First-principles data

Within r²SCAN, NiLaGe (space group P63/mmc) is found to have a formation energy of -0.77 eV/atom.

InHf3C (space group Cmcm) was studied in r²SCAN, where its density equals 12.05 g/cm³, its mean distance to the nearest neighbour equals 2.420 Å, its lattice constant a equals 3.376 Å, its lattice constant b equals 11.81 Å, its lattice constant c equals 9.161 Å and its mean distance from the In site to its 8 nearest neighbours equals 3.007 Å.

Within PBEsol+DMFT, V2Ca3O7 (space group I4/mmm) is found to have a largest lasting moment of a d shell in the paramagnet of 0.384 μB, a largest instantaneous moment of a d shell of 1.569 μB and a mass enhancement of the quasiparticles of 1.627.

Within BLYP, CuTa9 (space group Cmmm) (at 1.5 GPa) is found to have a density of states within about 0.2 eV of the Fermi level of 1.207 states/eV per atom.

Within GGA-PBEsol, Mo6ZrP4 (space group P-6m2) is found to have a density of states within about 0.4 eV of the Fermi level of 0.688 states/eV per atom.

C4H5N3O5 (space group P-1) was studied in HSE06+D3, where its calculated band gap equals 3.76 eV.

Within r²SCAN, Au5Ag3Ti4 (space group I4mm) (I4mm configuration, 40% heteroatomic pairs) is found to have a formation energy of -0.22 eV/atom.

LiLa2RuO6 (space group P21/c) (-2.4% biaxial strain in the (001) plane) was studied in GGA-PBEsol, where its largest spin moment on one atom equals 1.852 μB, its median energy of the optical transitions equals 5.971 eV, its energy relative to the unstrained cell equals 8.581 meV/atom and its mean in-plane stress, positive in tension equals -4.606 GPa. Experiment gives unstrained LiLa2RuO6 (P21/c) an ordered moment of 2.2 μB (powder, for Ru, neutron diffraction).

Cs4HClBr2 (space group P2/m) was studied in r²SCAN, where its calculated band gap equals 3.69 eV.

AlPt4Nb2Ti (space group R-3m) was studied in GGA-PBEsol, where its formation energy equals -0.66 eV/atom.

Within GGA-PBEsol, AuMn3N (space group P-4m2) ((110) biaxial strain, ε = +3%) (remark: doubtful: two programs disagree under PBEsol) is found to have an extinction coefficient at 589 nm of 3.068.

ZrHfI4Cl2 (space group C2) ((001) biaxial strain, ε = -1%) was studied in r²SCAN+D3(BJ), where its energy relative to the unstrained cell equals 0.738 meV/atom and its mean in-plane stress, positive in tension equals -0.230 GPa.

Within GGA-PBEsol, PtNi2Ti (space group P4/mmm) ((001) in-plane biaxial strain of +3%, no out-of-plane cell relaxation) is found to have a mean Fermi velocity of 1.778 10⁵ m/s, an energy relative to the unstrained cell of 33.06 meV/atom and a mean in-plane stress, positive in tension of 13.47 GPa.

C6H7N3OS (space group P21/c) (at 3 GPa) was studied in PET-OMAD-S+D3(BJ) (machine-learned potential) (remark: doubtful: it relaxed to a cell whose proportions differ from the given one's by over 8%), where its volume equals 8.5 Å³/atom. Experimentally, C6H7N3OS (P21/c) at ambient pressure has a volume of 9.96 Å³/atom (294 K, diffraction).

WSSe (space group Cm) was studied in GFN1-xTB (tight binding) (remark: doubtful: it relaxed to a cell whose proportions differ from the given one's by over 8%), where its calculated smallest direct gap equals 1.815 eV. In the lab, WSSe (alloy, P63/mmc) shows an optical gap of 1.77 eV (1 layer, micro-photoluminescence peak).

Within PET-MAD-S 1.6 (machine-learned potential), Zn3Hg2MgSe6 (space group Pmm2) is found to have a lowest optical phonon at the zone centre (negative if imaginary) of 20.27 cm⁻¹.

Cu3Co4 (space group I4/mmm) (under uniaxial strain of -3% in the [100] direction, other dimensions fixed) was studied in MEAM (force field), where its energy relative to the unstrained cell equals 10.14 meV/atom and its uniaxial stress, positive in tension equals -9.924 GPa.

CoRuSc4 (space group I422) (at 8 GPa) was studied in GGA-PBEsol, where its volume equals 17.3 Å³/atom.

YC12 (space group Fm-3m) was studied in SCAN, where its density of states within about 0.4 eV of the Fermi level equals 0.282 states/eV per atom.

Sr2RuPt3Si4 (space group P-4m2) was studied in GGA-PBEsol, where its calculated band gap equals 0.00 eV.

Al2FeTi4O (space group P-3m1) was studied in HSE (remark: doubtful: a missing or small moment may come from starting with too little spin, or none), where its net magnetic moment equals 0.00 μB/atom.

In2GaAlN4 (space group Imm2) (+2% biaxial strain in the (001) plane, other dimensions held) was studied in r²SCAN, where its mean electron effective mass equals 0.13 m_e.

Within MACE-MPA-0 (machine-learned potential), Ir3Ba2O8 (space group C2/m) ((001) biaxial strain, ε = +1.2%) is found to have an energy relative to the unstrained cell of 1.183 meV/atom and a mean in-plane stress, positive in tension of 0.997 GPa.

AlTa3 (space group P4/mmm) was studied in r²SCAN, where its bulk modulus equals 186 GPa.

Ir7Ge (space group Fm-3m) was studied in WC, where its density of states within about 0.2 eV of the Fermi level equals 0.789 states/eV per atom.

Within r²SCAN, Al5Pt2Ir3 (space group P4/mmm) ((001) in-plane biaxial strain of +2%, no out-of-plane cell relaxation) is found to have a density of states within about 0.2 eV of the Fermi level of 0.249 states/eV per atom, an energy relative to the unstrained cell of 16.93 meV/atom and a mean in-plane stress, positive in tension of 9.168 GPa.

Within MS0, LaCdSrBaTe4 (space group P2/m) is found to have a calculated band gap of 0.00 eV.

Within PET-OMat-S (machine-learned potential), In8Rh4Ru2SrBa (space group P2/m) is found to have a bulk modulus of 66 GPa.

Within HSE, AlCo3Rh3Ta (space group Amm2) is found to have a calculated band gap of 0.00 eV.

rock-salt InP (space group Fm-3m) (+2.4% uniaxial strain along [110]) was studied in LDA, where its volume equals 20.4 Å³/atom. Experimentally, unstrained InP (F-43m) has a volume of 25.03 Å³/atom (diffraction).

Within GGA-PBEsol, Ti3SrO7 (space group P21/m) (-1% [100] uniaxial strain) is found to have a mean electron effective mass of 1.64 m_e.

lutetium niobate (space group I41/amd) was studied in GGA-PBEsol, where its formation energy equals -3.12 eV/atom.